{"compound": "zinc-blende ZnS", "space_group": "F-43m", "system": "+1.2% biaxial strain in the (001) plane", "method": "LDA", "electron effective mass [m₀]": 0.17, "experiment": "unstrained ZnS (F-43m): electron mass = 0.2 m_e (infrared cyclotron resonance in pulsed fields)"}
{"compound": "Lu₃InGaN₅", "space_group": "R3m, No. 160", "method": "LDA", "ΔH_f [eV/atom]": -1.30}
{"compound": "LuTaO₄ (lutetium tantalate)", "space_group": "P1, No. 1", "method": "PBE", "calculated band gap [eV]": 3.22}
{"compound": "CdCl2-type NiCl2", "space_group": "R-3m", "method": "mBJ", "remark": "doubtful", "electron effective mass [m₀]": 2.62}